compound	space group	case	functional	remark	result	lab value
TeO3	R-3c	+3% uniaxial strain along [0001]	HSE06	-	theoretical band-gap energy 2.67 eV	unstrained TeO3 (VF3-type rhombohedral (phase I, beta-TeO3), R-3c): band gap 3.25 eV (powder)
2H-VSe2	-	-	r2SCAN+D3(BJ)	-	lowest ω_opt(Γ) (< 0 if imaginary) 24.09 1/cm	-
PtS	P42/mmc, #131	at 6 GPa	HSE06	-	theoretical smallest direct gap 1.878 eV	PtS (tetragonal, B17, P42/mmc): band gap 0.64 eV (polycrystal, thermal gap, p-type)
Sc2Ru4BCSi2	Amm2	-	PBEsol	-	B0 212 GPa	-
Ag2AlGaO4	P-3m1, #164	SL with (m, n) = (1, 1)	PBEsol	-	orientationally averaged electronic relative permittivity εr,∞ 6.092; lattice thermal conductivity (κxx + κyy + κzz)/3 at 300 K 27.48 W/(m K); lattice thermal conductivity perpendicular to the c axis at 300 K 27.96 W/(m K); phonon thermal conductivity along the c-axis at 300 K 26.51 W/(m K); isotopically pure lattice thermal conductivity κ_pure at 300 K, averaged over x, y and z 27.89 W/(m K); mean long-wavelength refractive index 2.468	-
rock-salt SnTe	Fm-3m	+1% biaxial strain in the (111) plane	PET-OMat-S (machine-learned potential)	-	atomic volume 33.1 Å^3/atom	unstrained SnTe (Fm-3m): volume 31.55 Å³/atom (diffraction)
AlB2-type CrB2	P6/mmm, #191	+2.25% biaxial strain parallel to (11-20)	SOGGA	-	atomic volume 7.5 Å^3/atom	unstrained CrB2 (P6/mmm): volume 7.82 Å³/atom (diffraction)
In2GaAlN4	P3m1, #156	-	BEEF-vdW	-	E_form -0.29 eV/atom	-
orthorhombic RuB2	-	applied [001]–[100] shear of +2.25%	HISS	-	lowest ω_opt(Γ) (< 0 if imaginary) 165.6 1/cm	-
SrCaS4	P2/c, #13	-	SevenNet-0 (machine-learned potential)	-	atomic volume 25.4 Å^3/atom	-
WGe2	I4/mmm, #139	-	HSE06	-	average DOS within approximately ±0.2 eV of the Fermi level 0.106 states/eV per atom	-
SrLa2O4	C2/m, #12	-	optB88-vdW	doubtful: it includes the strain energy of another functional's geometry	E_form -3.42 eV/atom	-
K2PbBr4	C2/m, #12	-	PET-MAD-S 1.6 (machine-learned potential)	-	lowest ω_opt(Γ) (< 0 if imaginary) 43.07 1/cm	-
bixbyite Ga2O3	-	at 3 GPa	PBEsol	without LO-TO splitting	ω_max(Γ) 709 1/cm	Ga2O3 (C2/m): highest zone-centre phonon 767 cm⁻¹ (at room temperature, by Raman scattering, on a single crystal)
Zn3Ga2O6	R3m, #160	-	RS-DDH	-	theoretical smallest direct gap 3.447 eV	-
MgIn2HfO6	R3, #146	-4.5% strain along the [11-20] axis, no transverse cell relaxation	r2SCAN	-	total energy per atom referenced to zero strain 23.51 meV/atom; uniaxial stress σ (positive in tension) -14.15 GPa	-